Xe [P63/mmc], at 8 GPa
functional: HSE06+D3
calculated electronic band gap: 7.46 eV
experiment: Xe (solid) at ambient pressure: band gap 9.3 eV (direct)

Cr4ZrSe8 [#164], +2.25% biaxial strain in (0001), no Poisson relaxation
functional: OFR2
total magnetic moment per atom: 0.88 μ_B/atom

C10H6S2 [#2], at a pressure of 4 GPa
functional: HSE06+D3(BJ)
calculated minimum direct band gap: 2.692 eV

Cs2TlBr3 [Immm]
functional: PBEsol
remark: without LO-TO splitting
ω_max(Γ): 93 cm-1

XeC2O4F2 [#12], -3% isotropic strain within the (100) plane
functional: r2SCAN+D3(BJ)
electron effective mass m*: 2.20 m_0

CaMoO4 [#125]
functional: HSE06+BSE
exciton binding energy (lowest direct state): 1.530 eV
optical gap (lowest bright exciton): 3.502 eV
reflectance (589 nm): 12.69 %
index of refraction at 589 nm: 2.107
experiment: CaMoO4 (powellite, I41/a): refractive index 1.97 (at 589 nm, single listed index)

FeRh2Zn [#123]
functional: PBEsol
magneto-crystalline anisotropy energy (MAE) per volume (positive values favour an easy axis): -0.027 MJ/m³
orbital moment of the most magnetic element: 0.067 Bohr magnetons
Poisson's ratio (Hill): 0.321
longitudinal wave speed c_L in a polycrystal: 5.651 km/s
transverse sound velocity v_t of the polycrystalline aggregate: 2.903 km/s
θ_D^el: 410.9 K

Hf5ZrO3 [#146]
functional: SCAN
calculated electronic band gap: 0.00 eV

Sn3Ge2SiN8 [#160], uniaxial strain ∥ [1-100]: +1%, transverse dimensions constant
functional: HSE06
average nearest-neighbor distance ⟨d_NN⟩: 1.930 Å
shortest center-to-vertex distance in the Si coordination polyhedron: 1.784 Å
d_max from Si to its first coordination shell: 1.861 Å

ZrRhAl5 [#123], -1.6% isotropic strain within the (100) plane
functional: LDA
average volume per atom: 16.0 A^3/atom

Y3Ni4Sn4 [Immm]
functional: r2SCAN+rVV10
calculated electronic band gap: 0.00 eV

chalcopyrite CuAlTe2, +3% isotropic strain within the (001) plane
functional: PET-OMAD-S (machine-learned potential)
E(ε) − E(0): 9.052 meV per atom
mean biaxial stress (tension positive): 1.788 GPa

La3Al2In4 [#12]
functional: r²SCAN
remark: without LO-TO splitting
ω_max(Γ): 268 cm-1

Y4SnSbS2 [P2/m]
functional: PET-OMAD-S (machine-learned potential)
bulk modulus: 74 GPa

CuVF6 [#148]
functional: r²SCAN
elastic constant C33: 88.21 GPa
elastic constant C44: 32.02 GPa
Poisson's ratio (Hill): 0.227
longitudinal wave speed c_L in a polycrystal: 4.126 km/s
transverse sound velocity v_t of the polycrystalline aggregate: 2.453 km/s
θ_D^el: 355.0 K

C5H5NO3S [#14], at a pressure of 3 GPa
functional: r2SCAN+D3(BJ)
electron effective mass m*: 1.76 m_0

CdAl7 [#225]
functional: r²SCAN
average volume per atom: 16.7 A^3/atom

Li2TeCl6 [#162], uniaxial strain ∥ [1-100]: +1.5%
functional: rev-vdW-DF2
average volume per atom: 23.6 A^3/atom

Ca2Pd2Ag [#15]
functional: HSE06
average volume per atom: 22.2 A^3/atom

CoNi5 [C2/m], +2% biaxial strain in the (001) plane
functional: optB88-vdW
calculated electronic band gap: 0.00 eV

MgV2S4 [#58]
functional: PET-OMat-S (machine-learned potential)
E_f: -1.07 eV per atom

SrTaSbO6 [#149]
functional: MACE-MPA-0 (machine-learned potential)
bulk modulus: 82 GPa

MoMnCl5 [#15]
functional: PBEsol+DMFT
largest long-lived d-shell local moment in the paramagnetic state: 4.844 Bohr magnetons
largest equal-time local magnetic moment of any d shell: 4.860 Bohr magnetons

Zr4ZnC2Bi [P-6m2], +2% biaxial strain in the (10-10) plane
functional: r²SCAN
density of electronic states g(E) within roughly 0.2 eV on either side of the Fermi level: 0.530 states/eV per atom
E(ε) − E(0): 8.812 meV per atom
mean biaxial stress (tension positive): 3.910 GPa

Zn7Al [#225]
functional: PBEsol
bulk modulus: 87 GPa

Li2ZnSnS4 [Pc]
functional: r2SCAN+rVV10
calculated electronic band gap: 2.72 eV
experiment: band gap 2.87 eV (powder, diffuse reflectance)

HfTiNbSn [#99]
functional: r2SCAN+SOC
E_f: -0.28 eV per atom

ordered WGe0.75Si1.25 [#8], +3.6% isotropic strain within the (010) plane
functional: LAK
density of electronic states g(E) within roughly 0.4 eV on either side of the Fermi level: 0.151 states/eV per atom
E(ε) − E(0): 55.52 meV per atom
mean biaxial stress (tension positive): 15.99 GPa

Y2GaAl4Si [Amm2]
functional: r²SCAN
crystallographic density D_x: 4.190 g/cm^3
average nearest-neighbor distance ⟨d_NN⟩: 2.743 Å
length of lattice vector a: 4.553 Å
lattice parameter b: 6.109 Å
length of lattice vector c: 10.93 Å
Y-site bond length averaged over the 12 nearest neighbours: 3.091 Å

NbPtCu4 [#216]
functional: PET-MAD-S 1.6 (machine-learned potential)
E_f: -0.24 eV per atom

BeZn4Se5 [#82]
functional: PET-OMAD-S (machine-learned potential)
elastic constant C44: 43.13 GPa
Poisson's ratio (Hill): 0.288
longitudinal wave speed c_L in a polycrystal: 4.523 km/s
transverse sound velocity v_t of the polycrystalline aggregate: 2.467 km/s
θ_D^el: 296.3 K

ScCo2Ga2 [#139]
functional: r²SCAN
average volume per atom: 14.8 A^3/atom